DFT results

Task: estimate the PBE+D3(BJ) result for a two-dimensional crystal of AgInI4 in No. 10 (1 monolayer).
Answer: valence band maximum below the vacuum level 5.6 eV

Task: estimate the DFT (PBEsol) result for a (100)-oriented surface of monoclinic Ga2O3 (thickness t = 17.9 Å).
Answer: valence band maximum below the vacuum level 7.1 eV

Task: estimate the DFT (PBEsol) result for a (001)-oriented surface of orthorhombic InS in No. 58 (thickness t = 7.9 Å).
Answer: valence band maximum below the vacuum level 5.6 eV

Q: What does rev-vdW-DF2 give for a two-dimensional crystal of orthorhombic GeS in No. 62 (3-layer stack)?
A: The valence band maximum below the vacuum level is 5.1 eV.
In the lab, GeS (orthorhombic layered, Pnma) shows an ionisation energy of 5.74 eV (XPS).

Q: What does DFT (PBEsol) give for a (010)-oriented surface of In2Al2PAs3 in No. 8 (thickness t = 6.2 Å)?
A: The valence band maximum below the vacuum level is 5.2 eV.

Q: What does RPBE give for the (100) surface of ZnSnO3 in C2/m (6.3 Å film)?
A: The valence band maximum below the vacuum level is 6.1 eV.

Q: What does HSE06@PBE give for a (100)-oriented surface of SrI2 in No. 62 (thickness t = 18.9 Å)?
A: The valence band maximum below the vacuum level is 6.9 eV.

Q: What does r2SCAN meta-GGA give for a (100)-oriented surface of Sc2AlN3 in No. 12 (thickness t = 13.8 Å)?
A: The valence band maximum below the vacuum level is 4.2 eV.

Q: What does DFT (PBEsol) give for a (11-20)-oriented surface of Ga2InSb3 in No. 156 (thickness t = 6.6 Å)?
A: The valence band maximum below the vacuum level is 4.6 eV.

Q: What does PBE+D3(BJ) give for a (11-20)-oriented surface of CuPt-ordered InGaP2 in No. 160 (thickness t = 4.0 Å)?
A: The valence band maximum below the vacuum level is 5.4 eV.

Task: estimate the DFT-LDA result for a sheet of Pb2SSe (remark: doubtful).
Answer: valence band maximum below the vacuum level 4.6 eV

Task: estimate the r2SCAN+D3(BJ) result for a two-dimensional crystal of TiPBr in No. 156 (3-layer stack) (remark: doubtful).
Answer: valence band maximum below the vacuum level 4.6 eV

Task: estimate the PBEsol+D3(BJ) result for a two-dimensional crystal of MgCd2Cl6 in No. 162 (1 monolayer).
Answer: valence band maximum below the vacuum level 8.0 eV

Q: What does rev-vdW-DF2 give for a sheet of Bi3SbTe6 in Cm (2 layers) (remark: doubtful)?
A: The valence band maximum below the vacuum level is 5.1 eV.

Task: estimate the DFT (PBE) result for a (010)-oriented surface of CsRbAu2Se2 in No. 38 (thickness t = 7.2 Å).
Answer: valence band maximum below the vacuum level 4.3 eV

Task: estimate the PBE+D3 result for a (110)-oriented film of BeSnP2 (about 10 Å thick, orientation given in the ordered crystal's axes, with antimony in place of the outermost phosphorus).
Answer: valence band maximum below the vacuum level 4.6 eV

Task: estimate the DFT (PBEsol) result for the (100) surface of K5Sr2Bi3 in I4/mmm (11.5 Å film).
Answer: valence band maximum below the vacuum level 2.7 eV

Q: What does DFT (PBE) give for a (10-11)-oriented surface of C in No. 148 (7.1 Å slab, dangling bonds saturated with H)?
A: The valence band maximum below the vacuum level is 4.2 eV.

Q: What does HSE06 hybrid DFT give for the (10-10) surface of NiAs-type MgTe in P63/mmc (14.5 Å film)?
A: The valence band maximum below the vacuum level is 6.1 eV.

Q: What does DFT (PBEsol) give for the (110) surface of zinc-blende InSb in F-43m (13.9 Å film)?
A: The valence band maximum below the vacuum level is 4.5 eV.
In the lab, it shows an ionisation energy of 4.77 eV (single crystal, (110) face, 300 K, p-type, 5e14 cm-3, photoelectric emission).

Task: estimate the DFT (PBE) result for a two-dimensional crystal of WMoO4 in No. 8 (1 monolayer).
Answer: valence band maximum below the vacuum level 6.7 eV

Task: estimate the DFT (PBEsol) result for the (11-20) surface of ferroelectric LiNbO3 in R3c (7.7 Å film).
Answer: valence band maximum below the vacuum level 7.2 eV

Q: What does DFT (PBE) give for a (11-20)-oriented surface of Sn4GeSeTe4 in No. 160 (thickness t = 4.4 Å)?
A: The valence band maximum below the vacuum level is 4.6 eV.

Q: What does r2SCAN meta-GGA give for a (100)-oriented surface of Al3PAs2 in No. 119 (thickness t = 8.0 Å)?
A: The valence band maximum below the vacuum level is 5.7 eV.